DFT (PBE) gives C40 MoSi2 (+3% equibiaxial strain in (0001), other strain components zero) a total energy per atom referenced to zero strain of 32.35 meV atom⁻¹ and a mean biaxial stress (tension positive) of 11.89 GPa.
rigid-ion Morse (force field) predicts that wurtzite ZnO (+1.5% strain applied along the [0001] axis) has a volume per atom of 11.7 Å^3/atom. In experiments on unstrained ZnO (P63mc), the volume is 11.90 Å³/atom (293 K, diffraction).
PET-MAD-S 1.6 (machine-learned potential) predicts that orthorhombic Cd3SeTe2 in Imm2, no. 44 (remark: without LO-TO splitting) has a highest phonon wavenumber at q = 0 (without LO–TO splitting) of 172 1/cm.
GFN1-xTB (tight binding) gives orthorhombic SiC in Imm2, no. 44 a volume per atom of 11.5 Å^3/atom. Measurements on SiC (R3m) find a volume of 10.35 Å³/atom (diffraction).
DFT (PBE) gives rhombohedral CoNi3Si4 in R3, no. 146 (applied [0001]–[11-20] shear of +6.75%) a near-Fermi-level density of states (DOS, window half-width ≈ 0.2 eV) of 0.325 states/eV per atom, a total energy per atom referenced to zero strain of 11.90 meV atom⁻¹ and a shear component of the stress tensor of 4.792 GPa.
DFT-LDA predicts that trigonal Te in P3121 (+0.75% biaxial strain in the (11-20) plane) has a volume per atom of 32.4 Å^3/atom. When unstrained Te (P3221) is measured, the volume is 33.77 Å³/atom (diffraction).
DFT (PBEsol) gives orthorhombic KScHf2O6 in Amm2, no. 38 a directionally averaged hole effective mass (harmonic mean) of 1.753 m0.
DFT (PBEsol) predicts that monoclinic Cs2LiGaH4F2 in C2/m, no. 12 (+2% strain applied along the [001] axis) has a volume per atom of 16.1 Å^3/atom.
PBE+D3(BJ) gives tetragonal Ca3AsTaO7 in I4mm, no. 107 a unit cell dimension a of 3.990 Å, a c-axis lattice parameter of 20.60 Å, a volumetric mass density of 4.941 g cm⁻³ and an average nearest-neighbor distance of 2.047 Å.
DFT (PBE) gives monoclinic Nb2WVO8 in C2/m, no. 12 (remark: not the ground state) a magnetic moment of 0.18 μ_B/atom.
MACE-MPA-0 (machine-learned potential) gives Sc2InAlO6 in R3 a K_0 of 168 GPa.
DFT (PBEsol) predicts that cubic K2PbClF6 in Fm-3m, no. 225 (1 GPa) has a near-Fermi-level density of states (DOS, window half-width ≈ 0.2 eV) of 0.752 states/eV per atom.
DFT-LDA gives orthorhombic VNb2CN2 in Immm, no. 71 (remark: doubtful) a volume per atom of 10.0 Å^3/atom.
DFT-LDA gives monoclinic In2Ga3P3As2 in Cm, no. 8 (remark: doubtful: the gap is so narrow that the bands may be inverted) a conduction-band effective mass of 0.02 m0.
RPBE gives monoclinic HfZrTi2Ir4Si4 in Pm, no. 6 (applied [100]–[010] shear of +3%) a calculated E_gap of 0.00 eV.
DFT-LDA gives trigonal WSnS4 in P3m1, no. 156 (using the WSnSe4 cell parameters) a near-Fermi-level density of states (DOS, window half-width ≈ 0.2 eV) of 0.304 states/eV per atom.
DFT (PBE) gives tetragonal TiNiAl2 in I4/mmm, no. 139 a unit cell dimension a of 4.320 Å, a c-axis lattice parameter of 6.086 Å, a volumetric mass density of 4.693 g cm⁻³ and an average nearest-neighbor distance of 2.642 Å.
DFT (PBEsol) predicts that orthorhombic CuCoTiO4 in Imma, no. 74 ((001) plane strained biaxially by -0.5%) has a calculated E_gap of 0.45 eV.
DFT (PBEsol) predicts that rhombohedral ordered Ge1.5Si1.5N4 in R3, no. 146 (remark: doubtful) has a directionally averaged hole effective mass (harmonic mean) of 1.468 m0.
DFT (PBEsol) gives RbK3Se2 in P6/mmm a volume per atom of 39.6 Å^3/atom.
SCAN gives orthorhombic LiC in Immm, no. 71 ((001) plane strained biaxially by +4.5%) a total energy per atom referenced to zero strain of 16.56 meV atom⁻¹ and a mean biaxial stress (tension positive) of 4.960 GPa.
DFT (PBE) gives Li2SnF6 in P-31m (+1% uniaxial strain along [11-20]) a mean transverse normal strain of -0.237 %.
DFT (PBE) predicts that orthorhombic CuGaSSe in Pmm2, no. 25 ((001) plane strained biaxially by +2%) has a total energy per atom referenced to zero strain of 4.160 meV atom⁻¹ and a mean biaxial stress (tension positive) of 1.599 GPa.
DFT-LDA gives rhombohedral ordered Ge0.75Si0.25 in R3m, no. 160 (applied [0001]–[11-20] shear of +3.6%) (remark: without LO-TO splitting) a highest phonon wavenumber at q = 0 (without LO–TO splitting) of 401 1/cm.
rev-vdW-DF2 predicts that tetragonal MgGeO2 in P4mm, no. 99 has an enthalpy of formation of -1.81 eV atom⁻¹.
HSE06@PBE gives rhombohedral CdCl2 in R-3m, no. 166 (applied [0001]–[1-100] shear of +1.5%) a calculated E_gap of 4.69 eV. Experiment gives unstrained CdCl2 (R-3m) a band gap of 6.4 eV (single crystal, near-normal-incidence reflectance).
PET-OMAD-S (machine-learned potential) gives tetragonal La3Si2N3O4 in I-4m2, no. 119 an elastic constant C44 of 88.20 GPa and an isotropic Poisson ratio (VRH) of 0.320.
PBE+D3(BJ) predicts that ScVAs2Br2 in Pm (+1.5% uniaxial strain along [010]) (remark: doubtful) has a directionally averaged hole effective mass (harmonic mean) of 1.949 m0.
DFT (PBEsol) gives hexagonal NbN in P63mc, no. 186 a calculated E_gap of 0.00 eV. In experiments on NbN (phase not stated), the band gap is 0 eV (a metal, no gap).
PET-MAD-S 1.6+D3(BJ) (machine-learned potential) predicts that KAu3S2 in C2/m (remark: doubtful: it relaxed to a cell whose proportions differ from the given one's by over 8%; without LO-TO splitting) has a highest phonon wavenumber at q = 0 (without LO–TO splitting) of 350 1/cm.
r2SCAN meta-GGA predicts that hexagonal Nb3Se4 in P63/m, no. 176 (using the Nb3Te4 cell parameters) has a calculated E_gap of 0.00 eV. When unstrained Nb3Se4 (Nb3Te4 type, P63/m) is measured, the band gap is 0 eV (a metal, no gap).
r2SCAN+D3(BJ) gives monoclinic AlNbAs2Br2 in P2/m, no. 10 a near-Fermi-level density of states (DOS, window half-width ≈ 0.2 eV) of 0.452 states/eV per atom.